First-principles data

| Formula | Space group | Method | Remark | Result | measured |
|---|---|---|---|---|---|
| spinel CdCr$_{2}$Se$_{4}$ | - | revPBE+D3 | D3 may have made this false | longitudinal sound speed 4.27 km s⁻¹; v$_{T}$ 1.94 km s⁻¹; Debye characteristic temperature 231 K | Debye temperature = 360 K (spinel, 90 K) |
| fluorite-type AuIn$_{2}$ | - | rev-vdW-DF2 | - | elastic constant C$_{33}$ 80.5 GPa; elastic constant C$_{44}$ 18.8 GPa; elastic constant C$_{66}$ 18.8 GPa | - |
| orthorhombic PdSe$_{2}$ | - | revTPSS | - | cell parameter a 5.768 Å; b-axis lattice constant 5.898 Å; unit-cell edge length c 7.654 Å | a = 5.741, b = 5.866, c = 7.691 Å (powder, on the paper's own axes) |
| Zn$_{3}$As$_{2}$ | P4$_{2}$/nmc, no. 137 | r2SCANh | - | cell parameter a 8.325 Å; unit-cell edge length c 11.709 Å | a = 8.34, c = 11.78 Å (D5_9 type) |